C4H8N3O4P in P1, triclinic, at 4.5 GPa
functional: rVV10
remark: doubtful
hole mass (harmonic mean over directions): 3.523 m_e

In2Se5 in Cc, monoclinic
functional: HSE06+D3(BJ)
calculated band gap: 1.93 eV

beta-TeO2 in Pbca
functional: HSE06+D3
calculated band gap: 3.45 eV
observed: optical gap = 3.7 eV (optical absorption)

LaYScAlO6 in R3, rhombohedral
functional: GGA-PBEsol
remark: doubtful
mean electron mass: 0.97 m_e

TiVCr2N4 in Pmm2, orthorhombic, at 1.5 GPa
functional: r²SCAN
remark: doubtful
net moment: 0.39 μB/atom

Ca3HfTiO7 in I4mm, at 8 GPa
functional: SevenNet-l3i5 (machine-learned potential)
volume: 12.7 Å³/atom

thallium antimony telluride in R-3m, rhombohedral, at 1.5 GPa
functional: GGA-PBEsol
calculated band gap: 0.00 eV

Y3ScO6 in R3, +0.8% uniaxial strain along [0001]
functional: r2SCAN+D3(BJ)-ATM
energy relative to the unstrained cell: 0.398 meV/atom
uniaxial stress, positive in tension: 1.173 GPa

MgLi2SiS4 in C2, monoclinic
functional: GGA-PBEsol
energy relative to the I-42m order: -7.961 meV/atom

C10H12N2O4 in P-1, triclinic
functional: rVV10
lattice constant a: 4.888 Å
lattice constant b: 6.292 Å
lattice constant c: 8.046 Å
density: 1.542 g/cm³
mean distance to the nearest neighbour: 1.142 Å
observed: a = 4.954, b = 6.419, c = 8.418 Å (single crystal, 294 K, single-crystal X-ray diffraction, on the paper's own axes)

WNi5PtCu5 in Cm, monoclinic, at 10 GPa
functional: PET-MAD-S 1.6 (machine-learned potential)
volume: 11.2 Å³/atom

PdSiSe in Pca21, orthorhombic
functional: PET-MAD-S 1.6 (machine-learned potential)
volume: 18.0 Å³/atom

TiNi2Ga in P4/mmm
functional: LDA
volume: 12.2 Å³/atom
observed: TiNi2Ga (Fm-3m): volume = 12.71 Å³/atom (diffraction)

Cr6InSi in Pm-3, +2% biaxial strain in the (001) plane
functional: PET-OMat-S (machine-learned potential)
volume: 13.1 Å³/atom

Pt4NiHg in P4/mmm
functional: LDA
remark: doubtful: differences from other cells or methods may come from unequal k-meshes, smearings or other settings
magnetocrystalline anisotropy (positive for an easy axis): -0.059 meV/atom
magnetocrystalline anisotropy per volume (positive for an easy axis): -0.648 MJ/m³

Sc6AlGaO2 in Fmmm, orthorhombic, uniaxially strained by -1% along [010]
functional: GGA-PBEsol
density of states within about 0.2 eV of the Fermi level: 0.567 states/eV per atom
energy relative to the unstrained cell: 1.037 meV/atom
uniaxial stress, positive in tension: -2.067 GPa

Ti6NbAl5 in P2/m, monoclinic
functional: LAK
density of states within about 0.4 eV of the Fermi level: 0.742 states/eV per atom

cubic calcium fluoride, under biaxial strain of +3% in the (110) plane
functional: HSE03
calculated smallest direct gap: 9.008 eV
hole mass (harmonic mean over directions): 1.976 m_e
observed: unstrained CaF2 (Fm-3m): smallest direct gap = 12.1 eV (far-UV reflectance)

Ca2TiO4 in P4122, tetragonal
functional: r²SCAN
mean electron mass: 1.44 m_e

TaCoSe2 in P21/c, monoclinic, at 6 GPa
functional: LDA
density of states within about 0.4 eV of the Fermi level: 0.685 states/eV per atom

HfCuIn in P-62m, hexagonal
functional: GGA-PBEsol
density of states within about 0.2 eV of the Fermi level: 0.352 states/eV per atom

CeSeF in P4/nmm, tetragonal
functional: GGA-PBEsol
net moment: 0.32 μB/atom

CrCo3Te4 in P-43m, cubic
functional: GGA-PBEsol
density: 7.286 g/cm³
mean distance to the nearest neighbour: 2.450 Å
lattice constant a: 5.523 Å
mean distance from the Co site to its 4 nearest neighbours: 2.440 Å

C2H6N10O2 in P-1, triclinic, under biaxial strain of +1% in the (001) plane
functional: r2SCAN+D4
hole mass (harmonic mean over directions): 4.905 m_e
energy relative to the unstrained cell: 0.308 meV/atom
mean in-plane stress, positive in tension: 0.543 GPa